Simulation summary

scheelite-type yttrium orthovanadate [I41/a, #88] | HSE06 | computed electronic band gap: 4.53 eV; vs experiment: YVO4 (I41/amd): optical gap = 4.0 eV (absorption edge, approximate)
Rb18Ti4O17 [P-1, #2] | HSE06 | computed electronic band gap: 2.04 eV
Ta4Ru5Rh [C2/m, #12] | r2SCAN | computed electronic band gap: 0.00 eV
Ba3Cd2As2S2 [R-3m, #166] | HSE06 | computed electronic band gap: 1.43 eV
Bi2In4S9 [P21/m, #11] | HSE06 | computed electronic band gap: 2.47 eV
Mg3Be4Te7 [P3m1, #156] | r2SCAN | computed electronic band gap: 0.17 eV
Ga8O11F2 [C2/m, #12] | r2SCAN+rVV10 | computed electronic band gap: 3.11 eV
Li11CuZr4Nb4Te8O48 [P1, #1] | r2SCANh | computed electronic band gap: 1.57 eV
K2PbI4 [Cmmm, #65] | HSEsol | computed electronic band gap: 3.58 eV
(H3O)Cd(HCl)BrClF [C2/m] | HSE06 | computed electronic band gap: 4.06 eV
BaCa7Mn15BeP16 [Cm] | r2SCAN | computed electronic band gap: 0.42 eV
Mg3In2Sn3As8 [P-42m, #111] | HSE06 | computed electronic band gap: 0.40 eV
SrAl2ThO6 [P4/mmm, #123] | DD-RSH-CAM with spin-orbit coupling | computed electronic band gap: 6.64 eV
cubic BaSnO3 [Pm-3m] | B3LYP | computed electronic band gap: 2.38 eV; vs experiment: band gap = 2.99 eV (cubic perovskite, single crystal, 300 K, optical absorption)
ordered In0.5Al0.5Cl2 [P21/c, #14] | HSE06 | computed electronic band gap: 5.03 eV
Cs2SrTaO4F [Cmcm, #63] | HSE06 | computed electronic band gap: 5.74 eV